Simulation summary

Within PBEsol, Cd6ZnSTe6 [Cm] (-0.5% (100) biaxial strain) is found to have a V/N of 32 Å³ per atom.
CoHgAsBr [P3m1] was studied in LDA, where its V/N equals 21 Å³ per atom.
Ni6MnSe8 [Fm-3m] was studied in LDA, where its V/N equals 15 Å³ per atom.
Ti2GeSi3 [C222] was studied in PBE, where its V/N equals 15 Å³ per atom.
HfZrNb2O8 [Pmm2] was studied in PET-MAD-S 1.6 (machine-learned potential), where its V/N equals 11 Å³ per atom.
Within rSCAN, NaAu2 [Fd-3m] (at 2.5 GPa) is found to have a V/N of 20 Å³ per atom. In the lab, NaAu2 (Fd-3m) at ambient pressure shows a volume of 20.16 Å³/atom (diffraction).
MnFeCo6 [P4/mmm] (uniaxial [110] strain of -0.8%) was studied in MEAM (force field), where its V/N equals 11 Å³ per atom.
LiBiGe2O6 [P4/mmm] (at 12 GPa) was studied in PET-OMat-S (machine-learned potential), where its V/N equals 10 Å³ per atom.
In5AlP6 [P-4m2] (at 6 GPa) was studied in PBEsol, where its V/N equals 23 Å³ per atom.
BiVSe4 [P21/m] (relaxed from P21/m) was studied in PBE+D3(BJ), where its V/N equals 28 Å³ per atom.
Within PET-MAD-S 1.6 (machine-learned potential), Nb2CuAl [Pmmm] (-1% (001) biaxial strain) is found to have a V/N of 15 Å³ per atom.
Within SevenNet-l3i5 (machine-learned potential), Y3Al2 [P42/mnm] is found to have a V/N of 26 Å³ per atom.
MnSiCO [Cm] (-1.5% (001) biaxial strain) was studied in MACE-MPA-0 (machine-learned potential), where its V/N equals 12 Å³ per atom.
pyrite-type ZnSe2 [Pa-3] (uniaxial [110] strain of -1%) was studied in PBEsol, where its V/N equals 20 Å³ per atom.
Within LDA, GeSiCSn [R3m] (uniaxial [0001] strain of -2%) is found to have a V/N of 17 Å³ per atom.
Within rigid-ion Morse (force field), Sn2GeSiO8 [Pm] is found to have a V/N of 10 Å³ per atom.